Simulation summary

Task: estimate the LAK result for Hf₂GaLiO₆ (Pmm2).
Answer: theoretical band gap 2.23 eV

Task: estimate the r2SCAN+rVV10 result for PdPtSi (F4̄3m) (-1.5% (001) biaxial strain).
Answer: theoretical band gap 0.00 eV

Q: What does PBE give for TaPb₂ScO₆ (Amm2) (+4.5% (100) biaxial strain)?
A: The theoretical band gap is 2.78 eV.

Task: estimate the HSE06@PBE result for berndtite (SnS₂) (P3̄m1) (+1% (0001) biaxial strain).
Answer: theoretical band gap 1.94 eV
When unstrained SnS2 (hexagonal, P-3m1) is measured, the band gap is 2.22 eV (300 K).

Q: What does WC give for rock-salt KCl (Fm-3m) (-1.2% biaxial strain in the (001) plane)?
A: The theoretical band gap is 5.05 eV.
When unstrained KCl (rocksalt, Fm-3m) is measured, the band gap is 8.4 eV.

Q: What does PBEsol give for PtCo₂PdGe₂ (P6̄m2)?
A: The theoretical band gap is 0.00 eV.

Task: estimate the r2SCAN result for Li3Zn2SbO6 (C2/m).
Answer: theoretical band gap 3.43 eV

Q: What does HSE06@PBE give for NbTaO₅ (P2/m)?
A: The theoretical band gap is 3.70 eV.

Q: What does GW (G₀W₀@PBE) give for HfSnS2Se2 (P3m1) (at 2 GPa)?
A: The theoretical band gap is 1.21 eV.

Q: What does PBEsol give for NiCoZnO₄ (Imma)?
A: The theoretical band gap is 0.00 eV.

Task: estimate the r2SCAN result for AlInSb₂ (R3m).
Answer: theoretical band gap 0.84 eV

Q: What does HSE06@PBE give for Mo₄Se₅S₃ (Cm) (under uniaxial strain of -0.5% in the [010] direction)?
A: The theoretical band gap is 1.33 eV.

Q: What does HSE06@PBE give for KCsTeCl₆ (F4̄3m) (under uniaxial strain of -2% in the [110] direction)?
A: The theoretical band gap is 3.43 eV.

Q: What does HSE06@PBE give for ZnSiO₃ (Ibam)?
A: The theoretical band gap is 5.41 eV.

Task: estimate the AM05 result for HfWS₃Te (P3m1) (pressurized to 1.5 GPa).
Answer: theoretical band gap 0.00 eV

Task: estimate the GLLB-SC result for Cd₂SSe (Cm).
Answer: theoretical band gap 1.76 eV

Task: estimate the GW (G₀W₀@PBE) result for ZnTe.
Answer: theoretical band gap 2.27 eV
In the lab, ZnTe (F-43m) shows a band gap of 2.26 eV (bulk).

Task: estimate the GW (G₀W₀@PBE) result for t-ZrO₂ (+2.4% (001) biaxial strain).
Answer: theoretical band gap 4.99 eV
In experiments on unstrained ZrO2 (tetragonal, P42/nmc), the band gap is 5.8 eV.

Task: estimate the PBEsol result for PtPd2NiSi4 (Pm) (at 6 GPa).
Answer: theoretical band gap 0.00 eV

Q: What does PBEsol give for LaKSiS₄ (P2₁/m) (under uniaxial strain of -1.5% in the [100] direction)?
A: The theoretical band gap is 2.52 eV.

Q: What does PBEsol give for cubic SrTiO3 (Pm-3m) (+0.75% shear strain between [110] and [001])?
A: The theoretical band gap is 1.79 eV.
In the lab, unstrained SrTiO3 (Pm-3m) shows a band gap of 3.2 eV (bulk).

Task: estimate the r2SCAN+rVV10 result for RuIrO4 (P-421m) (-1.5% biaxial strain in the (110) plane).
Answer: theoretical band gap 0.00 eV

Task: estimate the GFN1-xTB (tight binding) result for MoW₃S₈ (P6̄m2).
Answer: theoretical band gap 0.82 eV
Experimentally, Mo0.25W0.75S2 (alloy, P63/mmc) has an optical gap of 1.9 eV (1 layer, reflectance contrast at room temperature).

Task: estimate the PBEsol result for GaCuF₄ (Cmmm) (pressurized to 1 GPa).
Answer: theoretical band gap 0.00 eV

Task: estimate the PBEsol result for TiWSi₂ (Pmc2₁) (under uniaxial strain of -1% in the [001] direction).
Answer: theoretical band gap 0.00 eV

Task: estimate the PBEsol result for FeSi-type RuSi (P213) (+3.6% biaxial strain in the (001) plane).
Answer: theoretical band gap 0.00 eV
Experimentally, unstrained RuSi (P213) has a band gap of 0.31 eV (activated resistivity).

Q: What does PBE0@PBE give for Sr2MgMoO6 (Fm-3m) (at 7.5 GPa)?
A: The theoretical band gap is 4.58 eV.
Experiment gives Sr2MgMoO6 (I4/m) at ambient pressure a band gap of 2.7 eV (powder, diffuse reflectance).

Task: estimate the HSE06@PBE result for AlN (under uniaxial strain of +0.75% in the [112̄0] direction).
Answer: theoretical band gap 5.48 eV
When unstrained AlN (hexagonal, P63mc) is measured, the band gap is 6.0 eV.

Task: estimate the PBEsol result for Ti₂ZrPb₃O₉ (Pmm2) (-3% (010) biaxial strain).
Answer: theoretical band gap 1.93 eV

Task: estimate the GW (G₀W₀@LDA) result for tetragonal NbKO₃ (under uniaxial strain of +2.4% in the [100] direction).
Answer: theoretical band gap 2.76 eV

Task: estimate the GW (G₀W₀@PBE) result for InScN₂ (P3m1) (-0.75% (0001) biaxial strain).
Answer: theoretical band gap 2.17 eV

Q: What does r2SCAN give for Al₈P₂As₃Sb₃ (P3m1)?
A: The theoretical band gap is 0.57 eV.